MACE-MPA-0 (machine-learned potential) run on CoNiSi4 in P4/mmm, (101) surface, 12.3 Å film finished: surface energy = 1.34 J/m²
r²SCAN run on tetragonal zirconium trialuminide, Ga_Al defect (site 2 of 3), 8.33% Ga substitution finished: density of states within about 0.4 eV of the Fermi level = 0.265 states/eV per atom
r²SCAN run on Na2PtC2(11-20) surface in P-3m1, trigonal, 4.5 Å thick film finished: surface energy = 0.47 J/m²
PBE+D3(BJ) run on molybdenum ditelluride in P21/m, monoclinic, In_Mo defect (site 1 of 2), 25% In substitution finished: density of states within about 0.4 eV of the Fermi level = 0.497 states/eV per atom
PBE+D3(BJ) run on HfZrTiSe6 in R3, rhombohedral, 2D sheet, 1-layer-thick film finished: cleavage energy = 0.47 J/m²
GGA-PBEsol run on TiNbC2 in R-3m, rhombohedral, P_C defect, 1 of 14 replaced finished: substitution energy = 1.13 eV
GGA-PBE run on PdCoOSe in R3m, (11-20) surface, 6.3 Å film finished: density of states within about 0.2 eV of the Fermi level = 0.608 states/eV per atom
MACE-MPA-0+D3(BJ) (machine-learned potential) run on scandium aluminate in R3c, rhombohedral, neutral Vac_Al defect, 40-atom supercell, referenced to the pure elements finished: formation energy = 12.23 eV
GGA-PBEsol run on Ga2Al3As4Sb in R3m, rhombohedral finished: shear modulus (Hill average) = 37.32 GPa, Young's modulus (Hill average) = 94.14 GPa, elastic constant C11 = 121.6 GPa, elastic constant C12 = 39.82 GPa, elastic constant C13 = 33.98 GPa, elastic constant C33 = 133.2 GPa
GGA-PBE run on Zn2Zr4NiPdIn2 in Amm2, orthorhombic finished: formation energy = -0.44 eV per atom
PET-OMAD-S (machine-learned potential) run on As3P(10-11) surface in R-3m, rhombohedral, 16.2 Å thick film finished: surface energy = 0.28 J/m²
rSCAN run on FeSi-type ruthenium monosilicide(001) surface, 9.5 Å thick film (remark: doubtful: it includes the strain energy of another functional's geometry) finished: surface energy = 2.29 J/m²
r²SCAN run on TiMoS3Te in P3m1, trigonal, neutral Vac_S defect (site 2 of 3), 24-atom supercell, referenced to the pure elements (remark: doubtful: it includes the strain energy of another functional's geometry) finished: formation energy = 1.30 eV
MACE-MPA-0 (machine-learned potential) run on Fe3CoNi2 in P4/mmm, tetragonal finished: shear modulus (Hill average) = 63.08 GPa, Young's modulus (Hill average) = 167.3 GPa, elastic constant C11 = 277.6 GPa, elastic constant C12 = 60.75 GPa, elastic constant C13 = 134.1 GPa, elastic constant C33 = 231.8 GPa
GGA-PBEsol run on CuBiOTe in P4/nmm, tetragonal, Pt_Cu defect, 1 of 8 replaced finished: lattice constant a = 3.977 Å, lattice constant c = 9.687 Å, mean distance from the doped site to its 8 nearest neighbours = 2.731 Å, change in volume per atom = 0.566 %
GGA-PBEsol run on LaYSc2O6 in Pmn21, orthorhombic finished: energy of mixing from LaScO3 and YScO3 in the Pnma structure = 7.69 meV/atom
GGA-PBEsol run on WMo2S3Se3 in Cm, sheet, 1 layer (remark: doubtful) finished: ionization potential = 5.43 eV
HSEsol run on ordered Ge0.4Si0.6 in Imm2, orthorhombic finished: calculated widest gap near the Fermi level = 0.881 eV, calculated gap between filled and empty levels = 0.881 eV
GGA-PBE run on CoFe(001) surface in Imma, orthorhombic, 11.9 Å thick film finished: net magnetic moment = 2.22 μB per atom
r2SCAN+SOC run on TaWN2 in Pmm2, orthorhombic, Ru_Ta defect (site 2 of 2), 1 of 6 replaced (remark: doubtful: it includes the strain energy of another functional's geometry) finished: substitution energy = 2.77 eV
r²SCAN run on Mg3ZnS3Se in Pmm2, orthorhombic finished: mean electron effective mass = 0.25 electron masses
rVV10 run on WMoTeSe3 in Cm, neutral Mo vacancy (next to 4 Se and 2 Te), 24-atom cell finished: mean outward shift of the defect site's first shell of neighbours = -0.052 Å, largest shift of a host atom = 0.182 Å
RPBE run on monoclinic Cr3Se4(110) surface in C2/m, monoclinic, 7.0 Å thick film finished: work function = 4.78 eV
MACE-MPA-0 (machine-learned potential) run on CdCuAl4O8 in F-43m, cubic finished: bulk modulus = 168 GPa
vdW-DF run on rock-salt titanium carbide(110) surface, 15.3 Å thick film finished: calculated band gap = 0.00 eV
r²SCAN run on Rb4VS4 in P-43m, neutral S interstitial, 36-atom cell finished: density of states within about 0.4 eV of the Fermi level = 0.269 states/eV per atom, spin polarisation near the Fermi level = 51.68 %, net spin moment of the cell = 2.071 μB, largest spin moment on one atom = 0.996 μB
r²SCAN run on alumina(11-20) surface in R-3, rhombohedral, 4.8 Å thick film finished: electron affinity = 3.05 eV [lab value: Al2O3 (phase not stated): electron affinity 1.92 eV]
PET-OMat-S (machine-learned potential) run on CuZn2InSe4 in I-42m, tetragonal, neutral Cu_Se defect, 32-atom supercell, referenced to the pure elements finished: formation energy = 3.15 eV
GGA-PBEsol run on HfTi2N3 in I4/mmm, neutral Hf vacancy, 30-atom cell finished: density of states within about 0.4 eV of the Fermi level = 0.330 states/eV per atom
DFT-LDA run on La2Sb in I4/mmm, tetragonal finished: lattice constant a = 4.521 Å, lattice constant c = 17.94 Å [lab value: a = 4.629, c = 18.098 Å (diffraction)]
r²SCAN run on CSi3(11-20) surface in P3m1, trigonal, 5.1 Å thick film finished: surface energy = 1.04 J/m²
GGA-PBE run on Sc2TaNbO8 in P2, monoclinic (remark: doubtful: it includes the strain energy of another functional's geometry) finished: formation energy = -3.13 eV per atom